{"formula": "CaPbS2", "sg": "I41/amd", "xc": "r2SCAN", "smallest principal effective mass of holes [m₀]": 0.20, "mh* along the heaviest direction [m₀]": 7.51, "hole density-of-states effective mass [m₀]": 1.79, "energy separation to the next band at the valence band maximum [eV]": 0.17, "minimum energy spacing between the highest and second-highest valence bands near the band edge [eV]": 0.00, "splitting between the spin-up and spin-down valence band maxima [eV]": 0.00}
{"formula": "ZrSn2O6", "sg": "Pmn21", "xc": "r2SCAN", "computed band gap Eg [eV]": 1.99}
{"formula": "In2Se2S", "sg": "P61", "xc": "a fit to the RPA's screening (on r2SCAN's bands)", "range-separation parameter μ [Å⁻¹]": 1.18}
{"formula": "La2CoIrB2", "sg": "P21", "xc": "phonons alone in r2SCAN, at 300 K", "electron mean free path λ at 300 K (r2SCAN) [nm]": 5.7}
{"formula": "Zn5Ga5SbAs4S5", "sg": "Pmm2", "xc": "r2SCAN", "bulk elastic modulus [GPa]": 71}
{"formula": "PbCdSiTe4", "sg": "Fdd2", "case": "temperature: 300", "xc": "Boltzmann equation in PET-MAD, on a structure that the potential relaxed and DFT didn't", "wave-like tunneling fraction of κL at 300 K from the Boltzmann transport equation with a machine learning potential [%]": 41.45, "fractional four-phonon scattering rate Γ4/Γ_tot of heat-carrying phonons at 300 K from the Boltzmann transport equation (BTE) using an ML interatomic potential [%]": 15.2, "cutoff MFP giving half of the total lattice thermal conductivity at 300 K by the BTE with a machine-learned force field [nm]": 42.9, "κ_lat (a axis, 300 K, MLIP-BTE) [W/(m K)]": 0.25, "b-axis lattice thermal conductivity at 300 K (machine-learned interatomic potential, phonon BTE) [W/(m K)]": 0.27, "lattice thermal conductivity along [001] at 300 K obtained by solving the BTE with MLIP force constants [W/(m K)]": 0.33}
{"formula": "Ag2GeTe3", "sg": "Cmc21", "case": "temperature: 300", "xc": "r2SCAN+rVV10", "c-axis κ_lat at 300 K from first-principles Boltzmann transport (r²SCAN) [W/(m K)]": 0.50}
{"formula": "SrAg2Si2", "sg": "I4/mmm", "measured": "volume 20.11 Å³/atom (diffraction)", "xc": "r2SCAN", "volume [Å3/atom]": 20.2}
{"formula": "Mn10FeGe9N20", "sg": "I-4", "case": "j: 1.1, double counting: fixed, bands: r2scan, kelvin: 600", "xc": "r2SCAN+DMFT at 600 K with J = 1.1 eV and a fixed double counting, paramagnetic, with an assumed rate for phonons", "paramagnetic-state electrical resistivity at 600 K from dynamical mean-field theory [μΩ cm]": 2658, "paramagnetic-state thermoelectric power at 600 K from dynamical mean-field theory [uV/K]": 55}
{"formula": "DyHS", "sg": "P63/mmc", "xc": "r2SCAN+rVV10", "bulk elastic modulus [GPa]": 103}
{"formula": "SrRhO3", "sg": "Pnma", "xc": "r2SCAN", "volume [Å3/atom]": 12.1}
{"formula": "KInW2O8", "sg": "P-3m1", "xc": "r2SCAN", "bulk elastic modulus [GPa]": 37}
{"formula": "TaRe5Te8", "sg": "P1", "xc": "r2SCAN+rVV10", "E_form [eV atom⁻¹]": -0.19}
{"formula": "Nb5TcNi2B6", "sg": "Cm", "xc": "PBEsol", "volume [Å3/atom]": 10.8}
{"formula": "Hf2TiSnB4", "sg": "P-6m2", "xc": "Meep, on r2SCAN", "polarization contrast ratio of the wire grid at a wavelength of 248 nm [dB]": 31.7, "TM transmittance of the wire grid at 248 nm [%]": 47}
{"formula": "Ga2SbP", "sg": "I-42d", "xc": "r2SCAN", "computed band gap Eg [eV]": 1.23}
{"formula": "CaFeC", "sg": "P42/nnm", "case": "double counting: fixed, bands: r2scan, kelvin: 600", "xc": "r2SCAN+DMFT at 600 K with a fixed double counting", "sensitivity of the electrical resistivity to a factor-of-ten decrease in the assumed scattering rate [%]": 16, "paramagnetic DMFT electronic thermal conductivity at 600 K [W/(m K)]": 9.0}
{"formula": "ScSnS3", "sg": "R-3", "case": "temperature: 300, carriers: holes, doping: 19", "xc": "r2SCAN", "ratio of the maximum p-type power factor along the best axis to the worst-axis power factor at the same carrier concentration (AMSET, 300 K)": 4.2, "figure of merit zT at 300 K and optimal hole doping, using an assumed value of κl": 0.54, "valence-band deformation potential [eV]": 2.3, "optical dielectric constant (AMSET input)": 8.2}
{"formula": "Zr(SeO3)2", "sg": "P21", "xc": "r2SCAN+rVV10", "modulus of rigidity (G) [GPa]": 25.2, "Young modulus [GPa]": 59.9}
{"formula": "CNOF5", "sg": "P1", "xc": "BSE on r2SCAN", "N K-edge XLD [Mb]": 24.16, "BSE core-exciton binding energy of the first N K-edge peak [eV]": 9.7}
{"formula": "niobium monohydride (NbH)", "sg": "R-3m", "xc": "r2SCAN+D4", "computed band gap Eg [eV]": 0.00}
{"formula": "magnesium indium sulfide (MgIn2S4)", "sg": "C2/m", "measured": "MgIn2S4 (Fd-3m): volume 21.80 Å³/atom (diffraction)", "xc": "r2SCAN+rVV10", "volume [Å3/atom]": 21.6}
{"formula": "ZrSn3O8", "sg": "P2/c", "xc": "r2SCAN", "degree of cancellation of the positive thermal expansivity contribution by negative-γ phonon modes at T = 300 K (r2SCAN meta-GGA) [%]": 11, "mean linear thermal expansion coefficient at 300 K within the full quasi-harmonic approximation (r2SCAN) [ppm/K]": 3.5}
{"formula": "calcium pyrovanadate (Ca2V2O7)", "sg": "P41212", "case": "temperature: 300", "xc": "Boltzmann equation in r2SCAN", "ratio of maximum to minimum directional lattice thermal conductivity at 300 K from the Boltzmann transport equation with the r2SCAN functional": 1.07, "r2SCAN average phonon linewidth-to-frequency ratio at 300 K [%]": 3.8, "proportion of κL due to wave-like phonon tunnelling at 300 K (Boltzmann equation, r2SCAN) [%]": 35.31}
{"formula": "MgZrN2", "sg": "R-3m", "case": "carriers: holes, per-atom: 0.1", "xc": "r2SCAN", "r2SCAN-calculated critical temperature for superconductivity at a hole doping level of 0.1 per atom [K]": 0.0, "superconducting critical temperature Tc at a hole doping of 0.1 per atom (anisotropic theory, r2SCAN) [K]": 0.1, "λ (r2SCAN, 0.1 holes/atom)": 0.27, "logarithmic average frequency of the Eliashberg function α²F(ω) from r2SCAN with 0.1 doped holes per atom [meV]": 37.4}
{"formula": "half-Heusler TaCoSn", "case": "(110) surface, no spin", "xc": "r2SCAN", "valence band maximum below the vacuum level [eV]": 4.56}
{"formula": "PrIr2Si2", "sg": "Pnma", "xc": "r2SCAN, with independent particles", "imaginary part of the film's refractive index at 193 nm": 1.99, "film refractive index at 193 nm": 1.91, "layer thickness d (OD = 3, λ = 193 nm) [nm]": 53}
{"formula": "Co7ZnB4", "sg": "Cmmm", "xc": "r2SCAN", "volume [Å3/atom]": 8.8}
{"formula": "Bi12O17(CO3)", "sg": "R3", "case": "(10-11) surface", "xc": "r2SCAN", "E_surf [J/m²]": 0.55}
{"formula": "Mg6WO8", "sg": "Cmmm", "xc": "G0W0 from r2SCAN", "one-shot GW gap Eg to which the spectrum is adjusted [eV]": 2.48, "computed G₀W₀ gap [eV]": 2.48}
{"formula": "Cs6ZnTl6Ge6", "sg": "R-3m", "xc": "HSE06", "computed direct band gap [eV]": 0.93, "computed band-gap energy (incl. SOC) [eV]": 0.78}
{"formula": "Mg2ZnS3", "sg": "Cc", "xc": "r2SCAN", "LTC in the direction of easiest heat flow at 300 K from the phonon Boltzmann equation at the r2SCAN level [W/(m K)]": 14.02}